DFT results

With PET-OMAD-S+D3(BJ) (machine-learned potential), we obtain for Ga4TeSeS2 (space group Cm, no. 8) (+1% (100) biaxial strain) (remark: without LO-TO splitting) a highest Γ-point phonon frequency of 333 cm-1.
Calculations on ordered Hg0.4Zn0.6S (space group R3m, no. 160) with PBEsol (remark: without LO-TO splitting) yield a highest Γ-point phonon frequency of 334 cm-1.
Calculations on Sc2RuCd2 (space group I4/mmm, no. 139) (at the lattice parameters of Sc2RuZn2) with PBEsol (remark: without LO-TO splitting) yield a highest Γ-point phonon frequency of 336 cm-1.
With MACE-MPA-0 (machine-learned potential), we obtain for Ir2NiCuAl4 (space group Cmmm, no. 65) (remark: without LO-TO splitting) a highest Γ-point phonon frequency of 380 cm-1.
Calculations on Pd2CuSn4 (space group R-3m, no. 166) (+3.6% [0001]/[1-100] shear strain) with PBEsol (remark: without LO-TO splitting) yield a highest Γ-point phonon frequency of 222 cm-1.
Calculations on TiRuNiAl (space group P4mm, no. 99) with MACE-MPA-0 (machine-learned potential) (remark: without LO-TO splitting) yield a highest Γ-point phonon frequency of 347 cm-1.
With rVV10, we obtain for beta-gallium(II) sulfide (space group P6_3/mmc, no. 194) (+1.12% [1-100]/[11-20] shear strain) (remark: without LO-TO splitting) a highest Γ-point phonon frequency of 343 cm-1. Experiment gives unstrained GaS (β, P63/mmc) a highest zone-centre phonon of 360.6 cm⁻¹ (single crystal, 298 K, A1g, highest Raman-active mode, Raman scattering).
Calculations on Ta2Nb2CN (space group P3m1, no. 156) with r2SCAN (remark: without LO-TO splitting) yield a highest Γ-point phonon frequency of 634 cm-1.
Calculations on BaSrS2O8 (space group R-3, no. 148) (under 15 GPa) with HSE06 (remark: without LO-TO splitting) yield a highest Γ-point phonon frequency of 1228 cm-1.
Calculations on HfSeH2 (space group Pmn2_1, no. 31) with r2SCAN (remark: without LO-TO splitting) yield a highest Γ-point phonon frequency of 1434 cm-1.
Calculations on 2H-silver aluminate with r2SCAN+D3(BJ) (remark: without LO-TO splitting) yield a highest Γ-point phonon frequency of 817 cm-1. Measurements on AgAlO2 (3-layer polytype, R-3m) find a highest zone-centre phonon of 711 cm⁻¹ (powder, Raman).
Calculations on Ca2IrPt3 (space group R-3m, no. 166) with optB88-vdW (remark: without LO-TO splitting) yield a highest Γ-point phonon frequency of 214 cm-1.
Calculations on AlSiP (space group R3m) with r2SCAN (remark: without LO-TO splitting) yield a highest Γ-point phonon frequency of 500 cm-1.
With PBEsol, we obtain for CaTiIrIn (space group F-43m, no. 216) (remark: without LO-TO splitting) a highest Γ-point phonon frequency of 267 cm-1.
Calculations on Mg2Zn3Se4Te (space group R3m) (-3.6% uniaxial strain along [1-100], other dimensions held) with PBEsol (remark: without LO-TO splitting) yield a highest Γ-point phonon frequency of 349 cm-1.
With MACE-MPA-0 (machine-learned potential), we obtain for Lu2PdAg (space group P4/mmm, no. 123) ([110] axis strained by +1.5%, remaining dimensions unchanged) (remark: without LO-TO splitting) a highest Γ-point phonon frequency of 90 cm-1.
Calculations on AgCN (silver cyanide) (space group P6mm, no. 183) with PET-OMAD-S+D3(BJ) (machine-learned potential) (remark: doubtful: it relaxed to a cell whose proportions differ from the given one's by over 8%; without LO-TO splitting) yield a highest Γ-point phonon frequency of 2247 cm-1. As measured, AgCN (R3m) has a highest zone-centre phonon of 2164 cm⁻¹ (powder, infrared spectroscopy).
Calculations on MoPt2-type VNi2 (under biaxial strain of -2.4% in the (001) plane, other dimensions fixed) with r2SCAN (remark: without LO-TO splitting) yield a highest Γ-point phonon frequency of 310 cm-1.
Calculations on dolomite CaMgC2O6 (space group R-3, no. 148) with HSE06 (remark: without LO-TO splitting) yield a highest Γ-point phonon frequency of 1492 cm-1. When it is measured, the highest zone-centre phonon is 1441 cm⁻¹ (295 K, Raman).
Calculations on ordered Mg0.5Cd0.5S (space group R3m, no. 160) (under uniaxial strain of +0.5% in the [0001] direction) with r2SCAN (remark: without LO-TO splitting) yield a highest Γ-point phonon frequency of 338 cm-1.
Calculations on TaCu2In (space group Fm-3m, no. 225) (+1% (110) biaxial strain) with HSE06 (remark: without LO-TO splitting) yield a highest Γ-point phonon frequency of 184 cm-1.
Calculations on Cu3In2ScO6 (space group C2/m, no. 12) with r2SCAN (remark: without LO-TO splitting) yield a highest Γ-point phonon frequency of 678 cm-1.
With PBEsol, we obtain for CsSiTe3 (space group P-1, no. 2) (remark: without LO-TO splitting) a highest Γ-point phonon frequency of 383 cm-1.
Calculations on B2NP (space group I-42d, no. 122) (under 3 GPa) with r2SCAN (remark: without LO-TO splitting) yield a highest Γ-point phonon frequency of 942 cm-1.